DFT results

compound; space group; system; functional; remark; result; observed
NaCuMnSe2; Cm; -; GGA-PBEsol; -; maximum local spin moment 3.909 Bohr magnetons; -
Ca2VCrF10; P-1; at 6 GPa; HSE03; -; net magnetization 0.36 μB/atom; -
Li5HCl4; I4/mmm; +2% [110] uniaxial strain, lateral dimensions fixed; HSE; -; "mean nearest-neighbour distance 2.305 angstrom; minimum distance from H to its nearest neighbors 2.052 angstrom; distance from H to its farthest first-shell neighbor 2.052 angstrom"; -
Ga4Al3NAs6; R3m; -; GGA-PBEsol; -; V/N 21.0 Å^3/atom; -
InNbF5; Imma; -; PET-MAD-S 1.6 (machine-learned potential); -; V/N 18.4 Å^3/atom; -
ZnTa2O6; C2; -; GGA-PBEsol; doubtful; me* 1.02 m₀; -
D022 NbAl3; I4/mmm; +2% biaxial strain in the (110) plane, other dimensions held; HISS; -; computed energy gap 0.00 eV; unstrained NbAl3 (tI8 (Al3Ti type), I4/mmm): band gap = 0 eV (a metal, no gap)
delafossite AgInO2; R-3m; -2% biaxial strain in the (11-20) plane; GGA-PBEsol; -; me* 0.33 m₀; -
In3GaSe3S; R3m; applied [11-20]–[0001] shear of +3.6%; rev-vdW-DF2; doubtful: the gap is so narrow that the bands may be inverted; harmonic mean of the directional hole effective masses 0.093 m₀; -
AgAlSiO4; I-4; -; MACE-MPA-0 (machine-learned potential); -; V/N 14.3 Å^3/atom; -
Zr6MoCu; Pmmm; -; GGA-PBEsol; -; V/N 19.8 Å^3/atom; -
MgTaCo4Ga2; P4/mmm; +2.25% [110] uniaxial strain, lateral dimensions fixed; OFR2; -; "D(E) averaged from about 0.2 eV below to about 0.2 eV above EF 0.504 states/eV per atom; spin polarisation of the electronic states near the Fermi level 61.56 %; maximum local spin moment 0.429 Bohr magnetons"; -
KNbO3; Amm2; at a pressure of 2.5 GPa; GGA-PBEsol; -; me* 0.45 m₀; -
Pt16BiAs; C2/m; -; GGA-PBEsol; -; mean As-site bond distance (CN = 12) 2.788 angstrom; -
HfPdGa; P-62m; -; MACE-MPA-0 (machine-learned potential); doubtful: it relaxed to a cell whose proportions differ from the given one's by over 8%; V/N 17.2 Å^3/atom; HfPdGa (P-62c): volume = 16.99 Å³/atom (293 K, diffraction)
FeCo4Sn5; P4/mmm; -; MGGAC; -; "D(E) averaged from about 0.2 eV below to about 0.2 eV above EF 0.291 states/eV per atom; spin polarisation of the electronic states near the Fermi level -7.04 %; maximum local spin moment 1.339 Bohr magnetons"; -
TiW2S8; P-3m1; -; r2SCAN+D3(BJ); -; V/N 24.0 Å^3/atom; -
zinc-blende BeS; F-43m; ε_biax = +1.5% in the (111) plane, all other strains zero; WC; -; me* 0.37 m₀; -
NaZnCoH6; P312; -; HSEsol; -; me* 0.86 m₀; -
HfPtNi2Al4; R3m; -; HSE; -; computed energy gap 0.00 eV; -
NbW2; Fd-3m; -; r²SCAN; -; V/N 17.5 Å^3/atom; -
Ti2MoSe2Te4; P3m1; -; DFT-LDA; doubtful: it includes the strain energy of another functional's geometry; enthalpy of formation -0.58 eV per atom; -
TiOF2; P4/mmm; -; GGA-PBEsol; -; "elastic constant C44 44.20 GPa; Poisson's ratio νH in the Hill approximation 0.279; longitudinal acoustic velocity (polycrystalline average) 8.839 km s⁻¹; polycrystalline transverse sound velocity 4.894 km s⁻¹; Debye characteristic temperature from elastic data 674.3 K"; -
C6FCl2N3O6; C2; at 1.5 GPa; rVV10; -; V/N 13.1 Å^3/atom; -